1. CaMgBe2H8 [P-3]: r²SCAN volume 9.3 Å³/atom
2. LaCu3O4 [Pm-3n]: r2SCAN+U volume 12.0 Å³/atom
3. Sc3NiB7 [Cmcm]: r²SCAN volume 9.8 Å³/atom
4. Sc5AlSn3 [P63/mcm]: r²SCAN volume 22.1 Å³/atom
5. NaCu3MnSe4 [P-43m]: r²SCAN volume 22.1 Å³/atom
6. MoPt6Cu [P4/mmm]: r²SCAN volume 14.8 Å³/atom
7. ScNi2Zn [Fm-3m]: r²SCAN volume 13.4 Å³/atom
8. VMnRuSi [F-43m]: r²SCAN volume 12.0 Å³/atom
9. Na2CaPbO4 [P2/m]: r²SCAN volume 13.4 Å³/atom
10. HfZr2Pd [P4/mmm]: r²SCAN volume 20.4 Å³/atom
11. NiPd2Sb2 [Ibam]: r²SCAN volume 17.8 Å³/atom
12. Zn4OF6 [P63mc]: r²SCAN volume 10.3 Å³/atom
13. Hf6NiIr5 [Immm]: r²SCAN volume 17.2 Å³/atom
14. ZrTa5C6 [C2/m]: r²SCAN volume 11.4 Å³/atom
15. NaBiWO4(SO4) [I-4]: r²SCAN volume 12.7 Å³/atom
16. YPb2 [Cmcm]: r²SCAN volume 28.5 Å³/atom; vs observed: volume = 27.77 Å³/atom (diffraction)
17. WMo [Cmme]: r²SCAN volume 15.8 Å³/atom
18. MgCu3 [Pm-3m]: r²SCAN volume 12.9 Å³/atom
19. Ti5VZn2 [I4/mmm]: r²SCAN volume 16.1 Å³/atom
20. C17H11Cl2CuN3 [P-1]: r2SCAN+rVV10 volume 10.4 Å³/atom
21. Hf2Pt2CuZn [Ibam]: r²SCAN volume 16.9 Å³/atom
22. NbOF3 [P212121]: r²SCAN volume 13.3 Å³/atom
23. PtSi4P4 [P1]: r²SCAN volume 17.9 Å³/atom
24. Mg3PdCu2In3 [P-62m]: r²SCAN volume 18.2 Å³/atom
25. PdGa5 [P21/m]: r²SCAN volume 17.8 Å³/atom; vs observed: PdGa5 (I4/mcm): volume = 17.33 Å³/atom (diffraction)
26. PbOs(PO4)2 [C2/m]: r²SCAN volume 13.2 Å³/atom
27. ZrMoB3 [Cmcm]: r²SCAN volume 10.3 Å³/atom
28. Mg5InGa [C2/c]: r²SCAN volume 22.0 Å³/atom
29. CaCu3(P2O7)2 [P21/c]: r²SCAN volume 11.2 Å³/atom
30. CeUH2Cl4 [P-6m2]: r2SCAN+rVV10 volume 21.7 Å³/atom
31. LaAlO3 [C2/c]: r²SCAN volume 14.4 Å³/atom; vs observed: LaAlO3 (Pm-3m): volume = 11.11 Å³/atom (diffraction)
32. Cs3HgBr6 [Cmc21]: r2SCAN+rVV10 volume 40.9 Å³/atom